First-principles data

fluorite-type PtSn2 [Fm-3m, #225] was studied in PBEsol, where its density of states within about 0.2 eV of the Fermi energy equals 0.338 states/eV per atom and its avg. Fermi velocity vF equals 9.036 10⁵ m/s.
SnPbAuI7 [P1, #1] was studied in SG4 (remark: doubtful), where its mh* (harmonic average over directions) equals 0.730 mₑ.
Within r2SCAN, Hf3Zn2In [P4/mmm, #123] is found to have an atomic volume of 18.9 Å³/atom.
Within M11-L, Ga3Al2BAs6 [P3m1, #156] is found to have an effective mass of electrons of 0.09 mₑ.
MnFeSn2 [Fm-3m] was studied in HSE06, where its atomic volume equals 20.2 Å³/atom.
Rh2AgSn [Fm-3m, #225] was studied in WC, where its density of states within about 0.2 eV of the Fermi energy equals 0.415 states/eV per atom and its avg. Fermi velocity vF equals 5.014 10⁵ m/s.
Cu2CaGeS2Te2 [Fmm2, #42] was studied in HISS, where its atomic volume equals 24.4 Å³/atom.
InGaSe2I2 [Cm, #8] (under biaxial strain of +1.5% in the (010) plane, other dimensions fixed) was studied in TASK, where its calculated Eg equals 2.11 eV.
Within r2SCAN+SOC, SnGeSi8C2 [Cm, #8] (remark: doubtful: it relaxed to a cell whose proportions differ from the given one's by over 8%) is found to have a density of states within about 0.4 eV of the Fermi energy of 0.217 states/eV per atom and a mixing energy relative to GeSi4C and SnSi4C in the P3m1 structure of -8.594 meV per atom.
GaAlNAs [Cc, #9] was studied in HSE06, where its effective mass of electrons equals 0.20 mₑ.
CsLiZrF6 [P312] was studied in B3PW91, where its calculated Eg equals 9.39 eV.
Within OFR2, Mn5Si [Cmmm, #65] (pressurized to 2 GPa) is found to have a density of states within about 0.2 eV of the Fermi energy of 1.096 states/eV per atom, a spin polarization near the Fermi level of 40.57 % and a highest spin moment of any atom of 2.244 μ_B.
Within r2SCAN, ScGa4AlN6 [P3m1] is found to have a mh* (harmonic average over directions) of 0.603 mₑ.
Sr2MgCdAl8 [Immm, #71] was studied in PBEsol, where its atomic volume equals 21.9 Å³/atom.
M-type yttrium orthotantalate (+2% [100] uniaxial strain) was studied in HSE06, where its calculated Eg equals 5.81 eV. When unstrained YTaO4 (C2/c) is measured, the band gap is 5.0 eV (transmittance).
RbNaSn2Cl6 [R3, #146] was studied in r2SCAN, where its theoretical density equals 2.845 g/cm^3, its average distance from each atom to its closest neighbor equals 2.682 Å, its lattice constant a equals 7.797 Å, its c lattice constant equals 18.57 Å and its mean bond length between the Rb site and its 6 nearest neighbours equals 3.291 Å.
MgYIr2Ga2 [P-3m1, #164] was studied in r2SCAN, where its lattice constant a equals 4.316 Å, its c lattice constant equals 6.548 Å, its theoretical density equals 10.02 g/cm^3, its average distance from each atom to its closest neighbor equals 2.646 Å, its shortest center-to-vertex distance in the Ir coordination polyhedron equals 2.506 Å and its maximum distance from Ir to its first-shell neighbors equals 2.752 Å.
Within HISS, Rh2ZnAl [Fm-3m] (+1% uniaxial strain along [001]) is found to have a lowest optical phonon frequency at Γ (imaginary shown as negative) of 212.6 cm^-1.
YSi2TaS8 [I-4m2, #119] was studied in r2SCAN, where its mh* (harmonic average over directions) equals 1.011 mₑ.
Within MACE-MPA-0 (machine-learned potential), ZrWTi2 [Fm-3m, #225] is found to have a lowest optical phonon frequency at Γ (imaginary shown as negative) of 86.42 cm^-1.
CoB [P63/mmc] was studied in r2SCAN, where its Debye temperature (elastic) equals 758.5 K. Experimentally, CoB (Pnma) has a Debye temperature of 696 K (calorimetric, low-temperature specific heat).
Within PBEsol, Ba10SrLa [I4/mmm, #139] is found to have a formation energy from the elements of 0.05 eV atom⁻¹.
Within HSE06, In2Al3P4Sb [R3m, #160] is found to have a formation energy from the elements of -0.43 eV atom⁻¹.
FeCo2Ga [Fm-3m] (+2.4% biaxial strain in the (001) plane) was studied in mBEEF, where its atomic volume equals 11.6 Å³/atom. In the lab, unstrained FeCo2Ga (Fm-3m) shows a volume of 11.80 Å³/atom (diffraction).
SrAl2PtPb [Fmm2] was studied in r2SCAN+SOC, where its atomic volume equals 22.8 Å³/atom.
W5MoAl2 [P-4m2] was studied in PBEsol, where its C33 equals 512.1 GPa, its C44 equals 123.0 GPa, its Hill-averaged Poisson ratio equals 0.264, its polycrystalline longitudinal elastic wave velocity vl equals 5.596 km/s, its isotropic aggregate VS equals 3.168 km/s and its Debye temperature (elastic) equals 423.9 K.
GeS2 (germanium disulphide) [Pna21, #33] was studied in LDA, where its atomic volume equals 21.6 Å³/atom. In the lab, GeS2 (I-42d) shows a volume of 22.88 Å³/atom (diffraction).
CaZnSi [P4/nmm, #129] was studied in PET-OMAD-S (machine-learned potential), where its atomic volume equals 19.8 Å³/atom.
Within r2SCAN, Gd3GaO [Pm-3m, #221] (-1.2% [001] uniaxial strain) (remark: not the ground state) is found to have a density of states within about 0.2 eV of the Fermi energy of 0.550 states/eV per atom, a spin polarization near the Fermi level of 22.87 %, a highest spin moment of any atom of 7.113 μ_B, a ΔE vs. the undeformed cell of 0.941 meV per atom and a uniaxial tensile stress (negative in compression) of -1.318 GPa.
Within PET-OMat-S (machine-learned potential), HfV4W [F-43m, #216] is found to have a lowest optical phonon frequency at Γ (imaginary shown as negative) of 137.8 cm^-1.
Within r2SCAN+rVV10, BaSrAu4 [Immm, #71] is found to have a density of states within about 0.2 eV of the Fermi energy of 0.284 states/eV per atom.
Within PBEsol, Si (elemental silicon) [C2/m, #12] is found to have an atomic volume of 20.8 Å³/atom. In the lab, Si (Fd-3m) shows a volume of 20.02 Å³/atom (diffraction).